DFT results

G0W0 with spin-orbit coupling gives tetragonal Zr₃SnO₈ in I-42m a computed electronic band gap of 5.78 eV. HSE predicts that In4As3P in P-43m has a computed electronic band gap of 0.66 eV. HSE predicts that orthorhombic cadmium orthostannate has a computed electronic band gap of 2.05 eV. HSE predicts that monoclinic DyClF₂ in P2₁/m (remark: 4f levels left out) has a computed electronic band gap of 6.84 eV. HSE predicts that rhombohedral CuPaF₆ in R-3 has a computed electronic band gap of 1.59 eV. DD-r2SCANH with spin-orbit coupling predicts that tetragonal Na₂ZnSiS₄ in I-4 has a computed electronic band gap of 5.45 eV. r2SCANh gives rhombohedral Ba₁₂Sr₄ZrTi₁₅O₄₈ in R3m a computed electronic band gap of 3.62 eV. HSE06 with spin-orbit coupling gives CaZrNi2As2 in P63/mmc a computed electronic band gap of 0.00 eV. HSE gives tetragonal Cs₄Ca₃H₁₀ in I4/mmm a computed electronic band gap of 4.10 eV. DD-r2SCANH with spin-orbit coupling predicts that monoclinic K₂CeO₃ in C2/m has a computed electronic band gap of 5.37 eV. In experiments on La4O4Se3 (Amm2), the band gap is 1.89 eV (diffuse reflectance). HSE gives orthorhombic La₄O₄Se₃ in Amm2 a computed electronic band gap of 1.98 eV. r²SCAN predicts that orthorhombic NbPSe in Immm has a computed electronic band gap of 0.00 eV. r²SCAN predicts that triclinic Ba₅MgIr₄O₁₈ in P1 has a computed electronic band gap of 0.99 eV. HSE predicts that K2NiF4-type Rb2ZnF4 in I4/mmm has a computed electronic band gap of 6.73 eV. HSE gives CaCu2O4 in I41/a a computed electronic band gap of 2.26 eV. HSE predicts that tetragonal KBaBiO₄ in I4mm has a computed electronic band gap of 2.49 eV.